Computed values

ordered Cs0.5K0.5NaTe (P-3m1), (10-10) surface, thickness t = 13.9 Å
functional: AM05
conduction band minimum below the vacuum level: 2.16 eV

SnPt4Se10 (tin platinum selenide) (P-3m1), neutral Se on the Pt site (Se(Pt)) (site 2 of 2), 45-atom supercell
functional: HSE12s
density of states within about 0.4 eV of the Fermi energy: 0.085 states/eV per atom

Ir-Rh compound Ir2Rh (P-3m1), (0001) surface, thickness t = 19.8 Å
functional: PBEsol
surface energy: 2.64 J/m2

scheelite LiLuF4
functional: PBEsol
E_f: -3.72 eV per atom

CoAs2O6 (P-31m), (10-11) surface, thickness t = 12.1 Å
functional: r2SCAN+rVV10
remark: not the ground state; doubtful: it includes the strain energy of another functional's geometry
surface energy: 1.26 J/m2

Ir4Rh (R-3m), neutral O interstitial, 35-atom cell
functional: r2SCAN
maximum atomic displacement in the host lattice: 0.259 Å

Ba2BiInSe5 (barium bismuth indium selenide) (Cmc2_1), substitutional Ti impurity at the Bi site (Ti(Bi)), Ti doping level: 25%
functional: PBEsol
remark: doubtful: the moment doesn't fit the electron count, so bands are partly filled on this k-mesh
net spin magnetic moment per cell: 0.889 μB
largest local magnetic moment (spin contribution): 0.629 μB

SrMnRhGe2 (strontium manganese rhodium germanide), film, in (100) orientation,, thickness ≈ 8 Å
functional: PBEsol+DMFT
calculated E_g: 0.00 eV

RbLiO (rubidium lithium oxide) (Pnma), (010) surface, thickness t = 8.7 Å
functional: WC
conduction band minimum below the vacuum level: 0.56 eV

Ni-Au-Cu compound NiAu6Cu5 (Immm)
functional: PBEsol
lowest Γ-point phonon frequency excluding acoustic modes (imaginary reported as negative): 68.22 cm⁻¹

Zr-Ru-Sn compound ZrRu2Sn (P4/mmm), neutral Ru vacancy (V(Ru)), 32-atom cell, μ_i = μ_i(pure element)
functional: r2SCAN
E_form: 1.47 eV

Ta-Mo-Ru-Co compound Ta4Mo2RuCo (R-3m), neutral Ta vacancy (V(Ta)) (next to 1 Co, 4 Mo and 3 Ru), 32-atom cell, μ_i = μ_i(pure element)
functional: PET-OMat-S (machine-learned potential)
E_form: 3.24 eV

Co2PdNi (P-6m2), (11-20) surface, 6.4 Å film
functional: SevenNet-0 (machine-learned potential)
surface energy: 1.91 J/m2

NbSe2Br2 (C2/m)
functional: rVV10
calculated maximum gap around the Fermi energy: 0.567 eV
calculated HOMO-LUMO energy gap ΔE_HL: 0.567 eV

InGa2As3 (indium gallium arsenide) (P-4m2), neutral Ga on the As site (Ga(As)) (site 2 of 3), 24-atom cell, μ_i = μ_i(pure element)
functional: HSE06
remark: doubtful: it includes the strain energy of another functional's geometry
E_form: 2.28 eV

KErTe2 (potassium erbium telluride) (R-3m)
functional: PBEsol
remark: doubtful
density of states within about 0.2 eV of the Fermi energy: 2.183 states/eV per atom

BeZnS2 (beryllium zinc sulfide), film, in (010) orientation,, ~7 Å thick ({110} of the parent cubic lattice), outermost S replaced by Te
functional: vdW-DF3-opt2
valence band maximum below the vacuum level: 5.32 eV

Pb2CdS3 (lead cadmium sulfide) (Immm), (001) surface, thickness t = 6.1 Å
functional: r2SCAN
surface energy: 0.58 J/m2

NaAsS2 (C2/c), (001) surface, 13.7 Å film
functional: PBEsol
calculated minimum vertical band gap: 0.903 eV
measured: bulk NaAsS2 (P21/c): band gap 2.23 eV

Al2Si2S5O (Cm)
functional: PBEsol
compression modulus: 80 GPa

WTiSiC3 (P3m1)
functional: PBEsol+DMFT
calculated E_g: 0.00 eV

Ba2Ir3O8 (C2/m), (110) surface, 11.1 Å film
functional: r2SCAN+D3(BJ)-ATM
conduction band minimum below the vacuum level: 3.45 eV

InTeS (P2_1/c), (001) surface, thickness t = 13.2 Å
functional: r2SCAN
conduction band minimum below the vacuum level: 4.95 eV

MnPt6Zn5 (Cmmm)
functional: PBEsol
remark: not the ground state
longitudinal sound speed in the polycrystalline material: 4.449 km/s
transverse sound velocity v_t of the polycrystalline aggregate: 2.227 km/s
θ_D from the mean sound velocity: 308.6 K